Simulation summary

Crystal, Space group, Case, Theory, Volume [Å³ per atom], observed
Sr2PbO3, Immm, -, PBEsol, 17, -
Pt3Ga, I4/mcm, -, PET-OMAD-S (machine-learned potential), 15, Pt3Ga (P4/mbm): volume = 14.76 Å³/atom (diffraction)
β-silicon carbide, -, biaxially strained by -3.6% in the (001) plane, PET-OMAD-S (machine-learned potential), 10, unstrained SiC (F-43m): volume = 10.35 Å³/atom (diffraction)
AgCd, Pm-3m, -, r2SCAN, 19, volume = 18.46 Å³/atom (diffraction)
Ta2NbB6, R-3m, -, rSCAN, 9, -
TaVCN, P-6m2, -, PBEsol, 11, -
stishovite (silica), -, under 2 GPa, PET-OMat-S+D3(BJ) (machine-learned potential), 8, SiO2 (P42/mnm) at ambient pressure: volume = 7.75 Å³/atom (diffraction)
fcc gold, -, under 2 GPa, SevenNet-l3i5 (machine-learned potential), 18, Au (Fm-3m) at ambient pressure: volume = 16.96 Å³/atom (diffraction)
RbO2, I4/mmm, -, PBE+D3, 21, volume = 21.23 Å³/atom (diffraction)
L12 scandium trialuminide, Pm-3m, biaxially strained by +1.6% in the (111) plane, PET-OMat-S (machine-learned potential), 18, -
fcc palladium, -, -, r2SCAN, 15, volume = 14.75 Å³/atom (diffraction)
HfRh2In, Fm-3m, -, PBEsol, 16, -